Simulation summary

compound & symmetry & system & method & result & expt. \\
\hline
MgSO4 & I41/amd & - & DFT-r2SCAN & calculated direct band gap 6.813 eV & - \\
KC & Immm & - & mBJ & calculated direct band gap 5.695 eV & - \\
rhombohedral Sr$_3$Ta$_2$O$_8$ & R$\bar{3}$m & keeping the Ba$_3$Ta$_2$O$_8$ lattice & DFT-HSE06 & calculated direct band gap 5.343 eV & - \\
orthorhombic SnHfSi$_2$O$_8$ & Cmm2 & keeping the SnGeSi$_2$O$_8$ lattice & RS-DDH & calculated direct band gap 6.123 eV & - \\
tetragonal Si$_4$C$_3$Ge & I$\bar{4}$2m & +1% strain along the [110] axis, no transverse cell relaxation & DFT-r2SCAN & calculated direct band gap 0.352 eV & - \\
hexagonal LiNbO$_2$ & P6$_3$/mmc & - & DFT-HSE06 & calculated direct band gap 2.429 eV & - \\
trigonal GaAlBAs$_3$ & P3m1 & 5 GPa & DFT-PBEsol & calculated direct band gap 0.393 eV & - \\
monoclinic BiIn$_3$Se$_6$ & Pm & keeping the BiSb$_3$Se$_6$ lattice & HSE06+D3(BJ) & calculated direct band gap 1.649 eV & - \\
monoclinic Li$_2$Au$_2$SnPbO$_4$ & C2 & - & HISS+SOC & calculated direct band gap 2.220 eV; reciprocal of the direction-averaged inverse hole effective mass 0.506 m₀ & - \\
trigonal Pb$_3$Mg$_3$Se$_5$Te & P3m1 & keeping the Cd$_3$Mg$_3$Se$_5$Te lattice & DFT (LDA) & calculated direct band gap 1.163 eV & - \\
monoclinic MgCdHg$_2$Se$_4$ & Cm & - & DFT-r2SCAN & calculated direct band gap 0.386 eV & - \\
Ge3SiO8 & Pmmm & - & TASK & calculated direct band gap 4.087 eV & - \\
rocksalt MgO & - & +1.6% uniaxial deformation along [110] & DFT-HSE06 & calculated direct band gap 6.353 eV & unstrained MgO (rocksalt, Fm-3m): band gap 7.5 eV (approximate value) \\
orthorhombic-I ZrO$_2$ & Pbca & - & DFT-HSE06 & calculated direct band gap 5.519 eV & ZrO2 (monoclinic, P21/c): smallest direct gap 5.3 eV (electron energy loss spectroscopy) \\
trigonal CaSnSeO$_6$ & P312 & - & DFT-HSE06 & calculated direct band gap 4.571 eV; reciprocal of the direction-averaged inverse hole effective mass 4.336 m₀; shear modulus (VRH average) 57.45 GPa; Young's modulus (Voigt–Reuss–Hill average) 147.4 GPa; c$_{11}$ 272.4 GPa; c$_{12}$ 126.4 GPa & - \\
orthorhombic Ca$_2$PF & Pmmn & +2% isotropic strain within the (001) plane & DFT-PBEsol & calculated direct band gap 1.131 eV & - \\